First-principles data

PBEsol gives Sr$_{3}$CaN$_{2}$Cl$_{2}$ (R$\bar{3}$m) a formation energy per atom of -1.50 eV per atom.

GAM predicts that Rb$_{3}$HCl$_{2}$ (P$\bar{3}$m1) has a formation energy per atom of -1.31 eV per atom.

PBEsol predicts that VInO$_{2}$ (R$\bar{3}$m) has a formation energy per atom of -1.76 eV per atom.

r2SCAN gives In$_{3}$Al$_{4}$P$_{4}$As$_{3}$ (R3m) a formation energy per atom of -0.52 eV per atom.

PBEsol+D3(BJ) predicts that InGaTe$_{3}$ (Cmc2$_{1}$) (remark: doubtful: it includes the strain energy of another functional's geometry) has a formation energy per atom of -0.20 eV per atom.

LDA gives Mg2Pb3S3Se2 (R-3m) (remark: doubtful: it includes the strain energy of another functional's geometry) a formation energy per atom of -0.88 eV per atom.

MS-PBEl predicts that ZrCdCu (P$\bar{6}$m2) has a formation energy per atom of -0.11 eV per atom.

r2SCAN+D3(BJ)-ATM gives K$_{2}$SnCl$_{2}$I$_{4}$ (C2/m) a formation energy per atom of -1.39 eV per atom.

r2SCAN predicts that BaRu$_{2}$P$_{2}$ (I4/mmm) has a formation energy per atom of -1.09 eV per atom.

PBEsol gives WGeSi (P4/mmm) a formation energy per atom of -0.22 eV per atom.

PBEsol gives scheelite-type LuVO4 (I41/a) a formation energy per atom of -3.05 eV per atom.

PET-OMAD-S+D3(BJ) (machine-learned potential) predicts that Sr$_{2}$GeI$_{6}$ (R$\bar{3}$m) has a formation energy per atom of -1.57 eV per atom.

HSE06 predicts that PdSn$_{2}$ (Fm$\bar{3}$m) has a formation energy per atom of -0.45 eV per atom. In the lab, PdSn2 (I41/acd) shows a formation enthalpy of -150 kJ/mol, or -0.518 eV per atom (at 300 K, by direct drop calorimetry).

PBEsol gives La$_{2}$InCuSi$_{2}$ (P$\bar{6}$m2) a formation energy per atom of -0.56 eV per atom.

HSE06 gives CuAl$_{5}$ (P$\bar{6}$2m) a formation energy per atom of 0.03 eV per atom.

LDA predicts that TiNi$_{2}$Cu (P4/mmm) (remark: doubtful: it includes the strain energy of another functional's geometry) has a formation energy per atom of -0.31 eV per atom.

PBEsol+D3 gives La3AsO6 (R-3) (remark: doubtful: it includes the strain energy of another functional's geometry) a formation energy per atom of -2.88 eV per atom.

HSE06 predicts that W$_{6}$IrAl (Pm$\bar{3}$) has a formation energy per atom of -0.03 eV per atom.

r2SCAN predicts that Sc$_{3}$Pt$_{2}$Al (Immm) has a formation energy per atom of -1.11 eV per atom.

LDA predicts that chalcopyrite MgSnAs$_{2}$ has a formation energy per atom of -0.28 eV per atom.

optB88-vdW predicts that HfZrS$_{2}$Te$_{2}$ (P3m1) has a formation energy per atom of -1.36 eV per atom.

RPA@r2SCAN gives TiMoSe4 (P-6m2) a formation energy per atom of -0.90 eV per atom.

r2SCAN+rVV10 predicts that TiMnCoSn (F$\bar{4}$3m) has a formation energy per atom of -0.20 eV per atom.

mBEEF predicts that BaCaAu$_{2}$Ag$_{2}$ (P$\bar{3}$m1) has a formation energy per atom of -0.64 eV per atom.